Task: estimate the DFT (PBEsol) result for AgCu2Al3 [#10].
Answer: mean atomic volume 14 A^3/atom

Task: estimate the DFT (PBE) result for a (11-20)-oriented surface of ScAlO3 [#161] (film thickness 5.1 Å) (remark: doubtful: it includes the strain energy of another functional's geometry).
Answer: surface energy γ 1.4 J/m2

Task: estimate the DFT (PBEsol) result for a Sr-on-La substitution in LaN3O6 [#160] (1 in every 5 substituted).
Answer: ΔE_sub 2.4 eV

Task: estimate the PET-MAD-S 1.6+D3(BJ) (machine-learned potential) result for a freestanding sheet of In4Te2SeS [#8] (2-layer).
Answer: cleaving energy 0.3 J/m2

Task: estimate the DFT (PBE) result for Sb3Se8 [#148] (remark: doubtful: it relaxed to a cell whose proportions differ from the given one's by over 8%).
Answer: C33 20.99 GPa, C44 9.65 GPa, highest zone-center phonon frequency of the computed cell 247.7 cm-1, isotropic Poisson ratio (VRH) 0.341, polycrystalline P-wave velocity 2.689 km s⁻¹ and v_t (polycrystal) 1.322 km s⁻¹

Q: What does CHGNet 0.3.0 (machine-learned potential) give for a (11-20)-oriented surface of SrPbTe2 [#166] (film thickness 4.7 Å)?
A: The surface energy γ is 0.2 J/m2.

Q: What does DFT (PBE) give for a (1 1 0)-oriented surface of LaIr2As2 [#129] (film thickness 8.7 Å)?
A: The surface energy γ is 0.9 J/m2.

Measurements on Li2MnO3 (C2/m) find an ordered moment of 2.296 μB (single crystal, for Mn, 10 K, single-crystal neutron diffraction).
Q: What does LDA+U give for layered Li2MnO3?
A: The maximum atom-resolved spin moment is 2.963 μ_B.

Task: estimate the PBE+D3(BJ) result for a freestanding sheet of InGaSe2 [#186] (2-layer).
Answer: effective mass of electrons 0.14 m_0

Task: estimate the PBE0@PBE result for Na2HgO2 [I4/mmm].
Answer: calculated E_g (direct) 4.061 eV

Task: estimate the DFT (PBEsol) result for breithauptite (SbNi).
Answer: mean density of states in a window of roughly ±0.4 eV centred on E_F 0.524 states/eV per atom

Q: What does Stillinger-Weber (force field) give for a (10-10)-oriented surface of wurtzite ZnS (film thickness 6.6 Å)?
A: The surface energy γ is 1.0 J/m2.